First-principles data

We ran PET-OMat-S (machine-learned potential) on ordered Ga0.75Al0.25As (I-42m) (+1.5% isotropic strain within the (100) plane) and found that its V/N is 24.1 Å³ per atom.
We ran PBE on MnZnSb2O7 (C2) (ε_[010] = +1.6%, uniaxial) and found that its V/N is 15.1 Å³ per atom.
When Mn3SbF12 (Im-3m) is calculated with PBE+U, the V/N is 16.9 Å³ per atom.
We ran PBEsol on Be12Co intermetallic (I4/mmm) (-0.5% isotropic strain within the (001) plane) and found that its V/N is 7.9 Å³ per atom.
We ran PBE on molybdenum iron nitride (Mo3FeN4) (P2/m) and found that its V/N is 9.8 Å³ per atom.
When PdCoNi6 (P4/mmm) is calculated with PBE, the V/N is 11.5 Å³ per atom.
In the lab, NiAl (Pm-3m) at ambient pressure shows a volume of 11.96 Å³/atom (diffraction). We ran SCAN on B2 NiAl (Pm-3m) (at 5 GPa) and found that its V/N is 11.3 Å³ per atom.
When AlB3N4 (Imm2) (at 3 GPa) is calculated with rev-vdW-DF2, the V/N is 9.4 Å³ per atom.
Experimentally, LaMnO3 (R-3c) has a volume of 11.60 Å³/atom (diffraction). When rhombohedral LaMnO3 (ferromagnetic) is calculated with PBEsol, the V/N is 11.5 Å³ per atom.
In the lab, InAs (F-43m) shows a volume of 27.79 Å³/atom (diffraction). We ran LDA on indium arsenide (InAs) (P63/mmc) and found that its V/N is 22.5 Å³ per atom.
We ran PET-OMat-S (machine-learned potential) on ordered AlAs0.5Sb0.5 (P-4m2) and found that its V/N is 26.8 Å³ per atom.
When RbBi2 (Fd-3m) is calculated with PBEsol, the V/N is 36.1 Å³ per atom.
When AlGa3N4 (P3m1) is calculated with PET-OMat-S+D3(BJ) (machine-learned potential), the V/N is 11.2 Å³ per atom.
When zirconium tin selenide (ZrSn3Se8) (P-3m1) (+1.5% isotropic strain within the (0001) plane) is calculated with LDA, the V/N is 24.8 Å³ per atom.
When thallium chloride (Tl5Cl9) (R-3c) (P = 6 GPa) is calculated with PET-OMat-S (machine-learned potential), the V/N is 24.5 Å³ per atom.
Experimentally, unstrained AlTaO4 (Pbcn) has a volume of 10.06 Å³/atom (diffraction). When AlTaO4 (Pbcn) (-2% biaxial strain in the (100) plane) is calculated with PBE, the V/N is 10.1 Å³ per atom.
When iron cobalt carbide (FeCo2C) (Pnma) is calculated with PBE, the V/N is 9.3 Å³ per atom.
In the lab, SiSe2 (Ibam) shows a volume of 28.25 Å³/atom (diffraction). We ran LDA on SiSe2 (P21/c) and found that its V/N is 24.7 Å³ per atom.
We ran PET-OMat-S+D3(BJ) (machine-learned potential) on AsTaF8 (Cmmm) (P = 1.5 GPa) and found that its V/N is 13.8 Å³ per atom.
We ran PBEsol on BaGeCO (P3m1) and found that its V/N is 20.0 Å³ per atom.
We ran PBE on vanadium iron platinum antimonide (VFe2PtSb8) (P2/m) and found that its V/N is 22.1 Å³ per atom.
Experiment gives BN (F-43m) a volume of 5.91 Å³/atom (diffraction). We ran LDA on BN (P-6m2) and found that its V/N is 8.4 Å³ per atom.
When ordered Zr0.5Ti0.5N (P-6m2) is calculated with r2SCAN, the V/N is 10.8 Å³ per atom.
We ran PET-MAD-S 1.6 (machine-learned potential) on ordered Si0.5Ge0.25Sn0.25 (Pm) (+3% isotropic strain within the (010) plane) and found that its V/N is 25.3 Å³ per atom.